Calculated properties

We ran PBE on GaAlBAs3 in P3m1 and found that its formation energy is -0.08 eV/atom. We ran r2SCAN on TiMoS3 in P21/m and found that its shortest distance from Mo to its first shell of neighbours is 2.342 Å and its longest distance from Mo to its first shell of neighbours is 2.782 Å. When the yttrium scandium indium nitride YSc2In2N5 in R-3m, rhombohedral (uniaxial strain ∥ [1-100]: -1%) is calculated with MACE-MPA-0+D3(BJ) (machine-learned potential), the volume is 12.3 Å³/atom. When β-Sn3N4 in P63/m is calculated with LDA, the volume is 15.9 Å³/atom. When the titanium niobium oxide TiNb3O8 in Immm, orthorhombic ((001) in-plane biaxial strain of -1%) is calculated with PBEsol, the calculated band gap is 0.00 eV. As measured, unstrained CdS (P63mc) has a band gap of 2.5 eV (298 K). When the cadmium sulfide CdS in P6_3mc, hexagonal (keeping the CdSe lattice) is calculated with HSE06, the calculated band gap is 1.92 eV. Experimentally, unstrained BN (hexagonal layered (h-BN), P63/mmc) has a highest zone-centre phonon of 1365 cm⁻¹ (powder, Raman spectroscopy). When w-BN ((0001) in-plane biaxial strain of +1.5%) is calculated with PBEsol (remark: without LO-TO splitting), the highest zone-center phonon frequency is 1100 cm-1. When Ga5AlP4As2 in Cm, monoclinic is calculated with PBEsol, the calculated smallest direct gap is 1.310 eV.